Within optPBE-vdW, perovskite SrFeO₃ (ε_biax = -1% in the (111) plane) is found to have a magnetic moment per atom of 0.69 Bohr magnetons per atom. In the lab, unstrained SrFeO3 (Pm-3m) shows a saturation moment per atom of 0.7 μB (in a saturating field, 4 K, pulsed-field magnetization along [111]). Sc₇Ni₂Te₂ (Imm2, orthorhombic) (ε_[100] = -1.5%, uniaxial) was studied in DFT-r2SCAN, where its lattice parameter along the a axis equals 3.616 Å, its unit cell dimension b equals 14.40 Å, its c equals 9.044 Å, its calculated density equals 4.846 g cm⁻³, its average nearest-neighbor distance equals 2.705 Å and its shortest bond length from Ni to its first coordination sphere equals 2.586 Å. Within SevenNet-0 (machine-learned potential), RbKMg₂BiSb (Amm2, orthorhombic) is found to have an atomic volume of 35.6 Å³/atom. L12 Ni₃Al (+2% biaxial (001) strain at constant perpendicular cell length) was studied in OFR2, where its magnetic moment per atom equals 0.20 Bohr magnetons per atom. Experiment gives unstrained Ni3Al (L12, Pm-3m) a saturation moment per atom of 0.0575 μB. Within DFT-r2SCAN, V₂TaNbO₈ (Cmm2, orthorhombic) (without spin polarization) is found to have a lattice parameter along the a axis of 6.641 Å, a unit cell dimension b of 6.622 Å, a c of 5.862 Å, a calculated density of 6.489 g cm⁻³ and an average nearest-neighbor distance of 1.933 Å. Within DFT-r2SCAN, AlGaTe3 (Pmm2) is found to have a conduction-band effective mass of 0.25 mₑ. ZrPdSi₃ (P2/m, monoclinic) was studied in PET-OMat-S (machine-learned potential), where its lowest ω_opt(Γ) (< 0 if imaginary) equals 79.58 cm^-1. PbSnZn2Se4 (R3m) was studied in SevenNet-l3i5 (machine-learned potential) (remark: doubtful: this method may have relaxed the cell to another structure than the given one), where its lowest ω_opt(Γ) (< 0 if imaginary) equals -30.24 cm^-1. Within DFT-HSE06, rosiaite-type NiSb₂O₆ (P3̄1m, trigonal) is found to have a magnetic moment per atom of 0.22 Bohr magnetons per atom. Within DFT-PBEsol, Nd2Zr2O7 (C2/m) (on the lattice of Gd2Zr2O7) is found to have an average nearest-neighbor distance of 2.027 Å and an average distance from the Nd site to its 6 nearest neighbors of 2.320 Å. Within r²SCAN+rVV10, LiVBr₄ (P2/m, monoclinic) (spin spiral, turn angle 120°) is found to have a maximum atom-resolved spin moment of 1.805 μ_B and an energy relative to the ferromagnetically initialized solution of -2.421 meV per V atom. IrCo₃Ni₃ (R3m, rhombohedral) was studied in DFT-r2SCAN, where its atomic volume equals 11.4 Å³/atom.